Simulation summary

DFT-HSE06 gives the (110) surface of ScCoCuIn (F-43m) (8.8 Å slab) (remark: doubtful) a work function of 3.94 eV.
DFT-r2SCAN gives a neutral vacant tellurium site (Va_Te) in Sc2SbTe (R3m) (28-atom host supercell, chemical potentials taken from the elemental phases) a formation energy of 3.98 eV.
DFT-HSE06 predicts that LaRu2Sb2 (P4/nmm) has a density of states within about 0.4 eV of the Fermi energy of 0.473 states/eV per atom.
TM gives ZrCd3 (Pm-3m) a density of states within about 0.2 eV of the Fermi energy of 0.812 states/eV per atom and an avg. Fermi velocity vF of 3.909 10⁵ m/s.
DFT-r2SCAN predicts that TiBiSe2 (P-6m2) (remark: doubtful) has a spin polarisation of the electronic states near the Fermi level of 26.24 %.
HSEsol predicts that Ca2RhN2 (I4/mmm) has a density of states within about 0.2 eV of the Fermi energy of 0.512 states/eV per atom.
DFT-r2SCAN predicts that MgCuSi (P31m) has a density of states within about 0.4 eV of the Fermi energy of 0.371 states/eV per atom.
DFT-r2SCAN predicts that the (010) surface of Ca2C2At (C2/c) (8.5 Å slab) has an avg. NN distance rNN of 2.179 Å, a film thickness t from the outermost nuclear positions of 7.118 Å and a smallest interatomic separation of 1.266 Å.
DFT-r2SCAN gives the (11-20) surface of Rh2Co4Pt (R3m) (5.2 Å slab) a work function of 4.51 eV.
DFT-HSE06 gives gold at the silver position (Au_Ag) in AgGa6Sn (P4/mmm) (1 in every 4 substituted) a density of states within about 0.4 eV of the Fermi energy of 0.322 states/eV per atom.
DFT-r2SCAN predicts that gallium at the silicon position (Ga_Si) (site 3 of 5) in Ge2Si5C (P3m1) (1 in every 20 substituted) has a density of states within about 0.4 eV of the Fermi energy of 0.096 states/eV per atom.
MACE-MPA-0+D3(BJ) (machine-learned potential) predicts that Te3SeO8 (Pm) (remark: doubtful: it relaxed to a cell whose proportions differ from the given one's by over 8%) has a mean atomic volume of 15.4 Å³ per atom. When Te3SeO8 (P-1) is measured, the volume is 14.64 Å³/atom (diffraction).
MACE-MPA-0 (machine-learned potential) predicts that the (001) surface of tetragonal rutile VO2 (4.2 Å slab) has a surface energy per unit area of 1.39 J/m2.
DFT-HSE06 gives the (110) surface of Co3Ga2Al (P4/mmm) (4.0 Å film) a magnetic moment per atom of 0.84 Bohr magnetons per atom.
DFT-HSE06 predicts that the (110) surface of Ba3Ga4Si2 (C2/m) (8.1 Å film) has a computed bandgap of 0.00 eV.
DFT-r2SCAN gives the (10-11) surface of Ti10Sn7 (P-31m) (8.7 Å slab) a computed bandgap of 0.00 eV.
DFT-HSE06 predicts that W3S2Se4 (P-6m2) has a computed bandgap of 1.10 eV.
DFT-HSE06 gives a neutral vacant oxygen site (Va_O) (site 6 of 7) in Sr3LaTaAl3O12 (Amm2) (40-atom host supercell, chemical potentials taken from the elemental phases) (remark: doubtful: it includes the strain energy of another functional's geometry) a formation energy of -1.36 eV.
PET-OMat-S (machine-learned potential) predicts that BaRh2Zn (R-3m) has a bulk modulus of 64 GPa.
rSCAN gives a neutral vacant boron site (Va_B) in CaRuB (P4/nmm) (cell size N_atoms = 24) a density of states within about 0.4 eV of the Fermi energy of 0.684 states/eV per atom.
DFT-PBEsol gives a neutral Pt vacancy in Pt2CuAl (I4/mmm) (32-atom cell) a density of states within about 0.4 eV of the Fermi energy of 0.267 states/eV per atom.
DFT-PBEsol gives the (0001) surface of PtPd3Bi8 (R-3) (3.9 Å slab) (remark: doubtful) a density of states within about 0.2 eV of the Fermi energy of 0.281 states/eV per atom.
DFT-PBEsol predicts that the (110) surface of NaBa2RuO6 (Fm-3m) (5.8 Å slab) has a density of states within about 0.2 eV of the Fermi energy of 0.346 states/eV per atom, a spin polarisation of the electronic states near the Fermi level of 57.18 % and a largest local magnetic moment (spin contribution) of 0.452 μ_B.
DFT-HSE06 gives LaRh (P21/m) a density of states within about 0.4 eV of the Fermi energy of 0.357 states/eV per atom.